Computed values

| Compound | Symmetry | System | Functional | Remark | Result | measured |
|---|---|---|---|---|---|---|
| AgCoGe2 | Pmn2_1, No. 31 | - | r2SCAN | - | calculated band gap 0.0 eV | - |
| Nb3CN2 | Pmmn, No. 59 | -1% biaxial strain in the (001) plane | PBE | - | volume 11 Å³/atom | - |
| NiPtSi4 | R-3m, No. 166 | - | PBE | doubtful: it includes the strain energy of another functional's geometry | energy of formation -0.3 eV/atom | - |
| alpha-cristobalite SiO2 | - | - | non-SCC DFTB (tight binding) | - | energy relative to the P213 structure -6.61 meV/atom | - |
| SnCuAg2 | P3m1, No. 156 | at 5 GPa | PBE+SOC | - | density of states within about 0.2 eV of the Fermi level 0.321 states/eV per atom; mean Fermi velocity 9.383 10⁵ m/s | - |
| CuAu-ordered In0.5Ga0.5Sb | - | - | PBEsol | - | volume 31 Å³/atom | - |
| AlCuBaH6 | F-43m, No. 216 | - | PBEsol | - | density of states within about 0.2 eV of the Fermi level 0.082 states/eV per atom | - |
| 1T-HfSe2 | P-3m1, No. 164 | - | B3PW91 | - | calculated band gap 1.5 eV | band gap = 1.0 eV (295 K, scanning tunnelling spectroscopy) |
| VNiTe4 | P2_1/m, No. 11 | -1.2% uniaxial strain along [010] | PBEsol | - | lattice constant a 6.159 Å; lattice constant b 3.540 Å; lattice constant c 13.09 Å; density 7.235 g/cm³; mean distance to the nearest neighbour 2.565 Å; shortest distance from Te to its first shell of neighbours 2.537 Å | - |
| ordered Ta0.25Nb0.75S2 | P3m1, No. 156 | - | PBE+rVV10L | doubtful | density of states within about 0.4 eV of the Fermi level 0.668 states/eV per atom | - |
| Sc2GaN3 | P3m1, No. 156 | - | r2SCAN | - | volume 13 Å³/atom | - |
| ordered Mg0.5Zn0.5O | Cm, No. 8 | Cm order with 56% unlike pairs | PBEsol | - | energy of formation -2.1 eV/atom | - |